Crystal & Space group & System & Theory & Remark & Result & observed \\
\hline
Hf2SSe3 & P-1 & - & B3LYP & - & calculated band gap 1.6 eV & Hf2SSe3 (alloy, P-3m1): band gap 1.35 eV (300 K, optical absorption edge) \\
RbCsSc2Se4 (rubidium cesium scandium selenide) & P-6m2 & - & DFT (PBEsol) & - & volume 27 Å³ per atom & - \\
MgPb3Sn2Te6 (magnesium lead tin telluride) & C2/m & 8 GPa & HISS & - & calculated band gap 0.6 eV & - \\
In4Al3As2Sb5 & R3m & uniaxial strain ∥ [0001]: +3% & MACE-MPA-0 (machine-learned potential) & - & energy relative to the unstrained cell 6.114 meV/atom; uniaxial stress, positive in tension 2.047 GPa & - \\
Li2BaCdSb2 (lithium barium cadmium antimonide) & C2/m & - & r2SCAN meta-GGA & - & lowest optical phonon at the zone centre (negative if imaginary) 49.66 cm⁻¹ & - \\
intermetallic BaRh2Sn2 & I4/mmm & - & r2SCAN+rVV10 & - & density of states within about 0.2 eV of the Fermi level 0.396 states/eV per atom & - \\
ScSnTe (scandium tin telluride) & P4/nmm & - & HSE06 hybrid DFT & - & volume 25 Å³ per atom & - \\
Li2Ba2ZrSe4S & Cm & - & DFT (PBEsol) & - & hole mass (harmonic mean over directions) 0.510 m_e; shear modulus (Hill average) 21.92 GPa; Young's modulus (Hill average) 55.56 GPa; highest zone-centre vibration of the computed cell 413.8 cm⁻¹; energy of mixing from Li2Ba2ZrS5 and Li2Ba2ZrSe5 in the C2/m structure 7.914 meV/atom; Poisson's ratio (Hill average) 0.268 & - \\
4H-ZnS & - & - & DD-RSH-CAM & - & calculated band gap 3.9 eV & band gap 3.85 eV (4H) \\
Sn5SeTe4 & R-3m & - & r2SCAN meta-GGA & doubtful: the gap is so narrow that the bands may be crossed or inverted & calculated smallest direct gap 0.028 eV & - \\
intermetallic MgLuZn & P-62m & - & AM05 & doubtful: it includes the strain energy of another functional's geometry & formation energy -0.2 eV per atom & - \\
Sn2SiGe5 & Cm & - & revM06 & - & calculated smallest direct gap 1.692 eV & - \\
In5AgS8 & F-43m & - & MVS & - & calculated band gap 1.1 eV & In5AgS8 (alloy, Fd-3m): band gap 1.84 eV (ellipsometry) \\
In2AlN3 (indium aluminum nitride) & P-3m1 & biaxial ε∥ = -1.6%, (0001) plane & CHGNet 0.3.0 (machine-learned potential) & - & volume 11 Å³ per atom & - \\
Ag3NbS2Te2 & C2 & - & DFT (PBEsol) & - & mean distance from the Nb site to its 4 nearest neighbours 2.465 Å & - \\
Cd3ZnS4 (cadmium zinc sulfide) & P3m1 & - & r2SCAN meta-GGA & without LO-TO splitting & highest zone-center phonon frequency 325 cm⁻¹ & - \\
tetragonal zircon BiVO4 & I41/amd & +1.5% biaxial strain in the (001) plane & DFT (PBEsol) & - & energy relative to the unstrained cell 3.511 meV/atom; mean in-plane stress, positive in tension 2.527 GPa & - \\
NiB & I41/amd & - & rev-vdW-DF2 & - & density of states within about 0.2 eV of the Fermi level 0.591 states/eV per atom; energy relative to the Cmcm structure 14.17 meV/atom & - \\
LiBSe2 & I-42d & - & SOGGA11 & - & lowest optical phonon at the zone centre (negative if imaginary) 77.45 cm⁻¹; mean electronic relative permittivity 6.845; long-wavelength refractive index (mean over directions) 2.616; birefringence (extraordinary less ordinary index) 0.025 & - \\
Cd7S4TeSe2 & Cm & - & Stillinger-Weber (force field) & - & transverse speed of sound in a polycrystal 2.528 km/s; elastic Debye temperature 279.1 K & - \\
Ta4Rh4Ga2BiSb & I-4 & - & DFT (PBEsol) & - & elastic Debye temperature 303.8 K & - \\
Cd4ZnSTe4 & R3m & - & DFT (PBEsol) & doubtful: the gap is so narrow that the bands may be inverted & mean electron effective mass 0.06 electron masses & - \\
In2Al2PAs3 & Pmm2 & - & HSE06 hybrid DFT & - & lattice constant a 4.130 Å; lattice constant b 8.238 Å; lattice constant c 5.839 Å; density 4.508 g/cm³; mean distance to the nearest neighbour 2.474 Å; mean distance from As to its 4 nearest neighbours 2.546 Å & - \\
intermetallic PtAu2Zn & P4mm & at the lattice parameters of NiAu2Zn & DFT (PBEsol) & - & resistivity at 300 K 4 μΩ cm & - \\